First-principles data

Q: What does LDA give for a 2D slab of WSeTe (two layers, parallel, Se over Te)?
A: The interlayer binding energy Eb of the two sheets is 0.085 J/m2.

Q: What does r2SCAN give for tetragonal LiSc (P4/nmm) (2 + 2 superlattice)?
A: The DOS near EF (about ±0.4 eV) is 1.215 states/eV per atom.

Q: What does PET-OMat-S (machine-learned potential) give for tetragonal Cu3Se2 (P4mm)?
A: The elastic tensor component C44 is 11.96 GPa, the highest Γ-point phonon frequency of the simulation cell is 228.7 1/cm, the ν (Hill average) is 0.384, the aggregate compressional wave velocity VP is 3.776 km s⁻¹, the polycrystalline transverse sound velocity is 1.639 km s⁻¹ and the θD^el is 214.3 K.

Q: What does PBEsol give for NiSe (R3m)?
A: The E_form is -0.34 eV per atom.
Measurements on NiSe (phase not stated) find a formation enthalpy of -14.7 kcal/mol (precipitated).

Task: estimate the PET-OMat-S+D3(BJ) (machine-learned potential) result for cubic CaH2 (Fm-3m).
Answer: E_form -0.63 eV per atom
Experimentally, CaH2 (Pnma) has a formation enthalpy of -182 kJ/mol (from hydrogen-saturated metal and H2 gas, van't Hoff plot).

Q: What does LAK give for AgAuCu2Sn2 (P4/mmm) (2 + 2 superlattice)?
A: The calculated VBM–CBM gap is 0.00 eV.

Q: What does PBE give for GaAlO3 (Cm)?
A: The calculated VBM–CBM gap is 3.31 eV.
Experiment gives GaAlO3 (alloy, R-3c) a band gap of 6.45 eV (film, XPS energy-loss onset).

Task: estimate the PBEsol result for tetragonal Li4Ag2BiSb (P-4m2) (1 + 1 superlattice).
Answer: E_form -0.42 eV per atom

Task: estimate the PW91 result for monoclinic YNbO4 (P2_1).
Answer: directionally averaged hole effective mass (harmonic mean) 2.041 m0

Q: What does HSE06 give for trigonal In6AsPSb4 (P3m1) (2 + 2 superlattice)?
A: The calculated VBM–CBM gap is 0.00 eV.

Q: What does PBEsol give for a 2D slab of FeBr2 (two layers, turned 180°, Br over Br)?
A: The net magnetization is 1.33 μ_B/atom.

Task: estimate the PBE result for a 2D slab of ZrSSe (two layers, parallel, S over Se).
Answer: calculated VBM–CBM gap 0.48 eV

Q: What does PBE+D3(BJ) give for a sheet of In2TeSe?
A: The calculated direct band gap is 1.173 eV.

Task: estimate the PET-OMAD-S (machine-learned potential) result for orthorhombic Ta2Nb2C2TeS (Pmn2_1) (2 + 2 superlattice).
Answer: G_VRH 114.0 GPa, Young's modulus (Voigt–Reuss–Hill average) 289.8 GPa, ν (Hill average) 0.271, aggregate compressional wave velocity VP 5.901 km s⁻¹, polycrystalline transverse sound velocity 3.309 km s⁻¹ and θD^el 448.9 K

Task: estimate the PBEsol result for ScGaAl2O6 (Cm) (2 + 2 superlattice).
Answer: atomic volume 10.1 Å³ per atom

Task: estimate the r2SCAN result for orthorhombic K4Ag2AsP (Amm2) (1 + 1 superlattice).
Answer: ρ 3.430 g cm⁻³, mean nearest-neighbour distance 2.917 Å, cell parameter a 5.976 Å, cell length b 9.910 Å, unit cell dimension c 7.816 Å and average bond length from As to its 2 closest atoms 2.541 Å